{"formula": "Ge3Si", "sg": "Pmma", "case": "Al substituting for Ge (site 3 of 3), 1 in 24", "xc": "HSE", "theoretical largest spacing between adjacent energy levels near the Fermi level [eV]": 0.765, "theoretical energy of the lowest unoccupied state relative to the highest occupied state [eV]": 0.000}
{"formula": "Ga7NP2As4", "sg": "P1, #1", "case": "Si_{As} center (site 4 of 4), 1/8 substitution", "xc": "HSE", "theoretical largest spacing between adjacent energy levels near the Fermi level [eV]": 0.558, "theoretical energy of the lowest unoccupied state relative to the highest occupied state [eV]": 0.000}
{"formula": "ordered In0.8Al0.2N", "sg": "I-4m2, #119", "xc": "HSE", "theoretical largest spacing between adjacent energy levels near the Fermi level [eV]": 1.036, "theoretical energy of the lowest unoccupied state relative to the highest occupied state [eV]": 1.036}
{"formula": "RbTlIn2I4", "sg": "P2/m", "case": "Hg substituting for Tl, 1 in 4", "xc": "HSE", "theoretical largest spacing between adjacent energy levels near the Fermi level [eV]": 1.994, "theoretical energy of the lowest unoccupied state relative to the highest occupied state [eV]": 0.000}
{"formula": "YAlN2", "sg": "P-4m2, #115", "case": "Al_{Y}⁰ center, supercell of 32 atoms", "xc": "HSE", "theoretical largest spacing between adjacent energy levels near the Fermi level [eV]": 2.413, "theoretical energy of the lowest unoccupied state relative to the highest occupied state [eV]": 2.413}
{"formula": "CrPO5", "sg": "Cc, #9", "case": "Vac_{O}⁰ center (site 1 of 5), supercell of 28 atoms", "xc": "r²SCAN", "theoretical largest spacing between adjacent energy levels near the Fermi level [eV]": 0.409, "theoretical energy of the lowest unoccupied state relative to the highest occupied state [eV]": 0.409}
{"formula": "NaLi2AcP2", "sg": "P-3m1", "case": "neutral H interstitial, 54-atom cell", "xc": "M05", "theoretical largest spacing between adjacent energy levels near the Fermi level [eV]": 1.202, "largest single-site spin moment (m_max) [μ_B]": 0.215}
{"formula": "ordered Hf0.5Ti0.5GeO4", "sg": "Pm, #6", "case": "N_{O} center (site 7 of 8), 1/32 substitution", "xc": "DD-PBE0", "theoretical largest spacing between adjacent energy levels near the Fermi level [eV]": 3.657, "theoretical energy of the lowest unoccupied state relative to the highest occupied state [eV]": 3.657, "net μ_spin per cell [μ_B]": 1, "largest single-site spin moment (m_max) [μ_B]": 0.725}
{"formula": "Sn2TiO4", "sg": "P42/mbc, #135", "case": "Ge_{Sn} center, 1/8 substitution", "xc": "GGA-PBEsol", "theoretical largest spacing between adjacent energy levels near the Fermi level [eV]": 0.779, "theoretical energy of the lowest unoccupied state relative to the highest occupied state [eV]": 0.779, "expt.": "Sn2TiO4 (P42/mbc): optical gap 1.5 eV (roughly, the onset of the photovoltage, at an unstated temperature, by surface photovoltage spectroscopy, on a powder)"}
{"formula": "ordered W0.75Mo0.25STe", "case": "Se_{S} center (site 2 of 2) in a sheet, 1/12 substitution", "xc": "r²SCAN", "theoretical largest spacing between adjacent energy levels near the Fermi level [eV]": 1.365, "theoretical energy of the lowest unoccupied state relative to the highest occupied state [eV]": 1.365}
{"formula": "CdC2O4", "sg": "P21/c, #14", "case": "Si_{C} center, with 12.5% silicon", "xc": "GW (G0W0 from r2SCAN)", "remark": "doubtful: differences from other cells or methods may come from unequal k-meshes, smearings or other settings", "theoretical largest spacing between adjacent energy levels near the Fermi level [eV]": 5.598, "theoretical energy of the lowest unoccupied state relative to the highest occupied state [eV]": 5.598}
{"formula": "ordered Cd0.8Hg0.2Te", "sg": "I-4m2, #119", "xc": "HSE", "theoretical largest spacing between adjacent energy levels near the Fermi level [eV]": 1.124, "theoretical energy of the lowest unoccupied state relative to the highest occupied state [eV]": 1.124, "expt.": "Cd0.8Hg0.2Te (alloy, F-43m): band gap 1.05 eV (300 K, optical transmission)"}